Calculated properties

1. SnPt2S2Te2Se2, 2D form: LAK ionization potential 5.9 eV
2. CaMnO3 (Pnma), (100) surface, 10.6 Å film: LAK (remark: not the ground state) ionization potential 6.3 eV
3. portlandite (CaH2O2), 2D form, 3 layers: PBE+D3(BJ) ionization potential 4.8 eV
4. ordered Sc0.5In0.5N, (11-20)-cut slab, about 7 Å thick, with Al for the outermost Sc: RPBE ionization potential 5.4 eV
5. AlBN2 (P3m1), (11-20) surface, 4.3 Å film: TPSS ionization potential 4.9 eV
6. ordered Sn0.5Ge0.5 (P3m1), (11-20) face, 4.3 Å film, hydrogen-capped: PBEsol+D3(BJ) ionization potential 4.9 eV
7. rutile-type silica, (001) face, 6.7 Å film: PW91 ionization potential 7.0 eV; vs observed: SiO2 (amorphous): ionisation energy 9.4 eV
8. delafossite silver aluminate (R-3m), (11-20) face, 4.3 Å film: PBEsol ionization potential 5.2 eV
9. BiSbTe3 (C2/m), 2D form, 1 layer: HSE06 ionization potential 5.4 eV
10. ordered Mg0.25Cd0.75S (P21/m), (010) face, 3.8 Å film: PBEsol+D3 ionization potential 5.5 eV
11. c-boron nitride, (110) face, 9.0 Å film: PBEsol ionization potential 6.7 eV
12. indium antimonide, (110) face, 13.8 Å film: HSE06 ionization potential 4.9 eV; vs observed: ionisation energy 4.84 eV (single crystal, (110) face, 1x1 surface)
13. ZrTiO4 (Pmma), (100) surface, 7.8 Å film: TPSS ionization potential 6.7 eV
14. chalcopyrite copper gallium sulfide (I-42d), (110) face, 5.7 Å film: LDA ionization potential 5.6 eV
15. Al5PAs3Sb (Cm), (010) surface, 8.1 Å film: r²SCAN ionization potential 5.6 eV
16. tungsten diselenide, 2D form: PBE ionization potential 5.0 eV
17. β-gallium selenide, 2D form, 2 layers: r²SCAN ionization potential 5.8 eV; vs observed: GaSe (phase not stated): ionisation energy 5.4 eV
18. zinc-blende gallium nitride, (110) face, 8.0 Å film: LDA ionization potential 5.9 eV; vs observed: GaN (P63mc): ionisation energy 7.5 eV (p-type; sum of electron affinity and band gap)
19. SrMg2N2 (strontium magnesium nitride) (P-3m1), (11-20) face, 7.3 Å film: PBE+D3(BJ) ionization potential 2.8 eV
20. BiSb3Se2Te4 (Cm), 2D form, 1 layer: r²SCAN+D4 ionization potential 5.1 eV
21. 2H-SiC (P63mc), (11-20) surface, 6.2 Å film, hydrogen-capped: PBE ionization potential 5.3 eV
22. beta-mercury sulfide, (110) face, 12.5 Å film: PBEsol ionization potential 5.5 eV; vs observed: HgS (phase not stated): ionisation energy 5.9 eV (photoelectric threshold)
23. HfPtS4 (P2/m), sheet, 1 layer: PW91 (remark: doubtful: the cell's symmetry or starting geometry may have kept it from a lower structure) ionization potential 6.1 eV
24. rutile titanium dioxide, (100) face, 6.9 Å film: PBE ionization potential 7.8 eV; vs observed: TiO2 (P42/mnm): ionisation energy 8 eV ((110) face)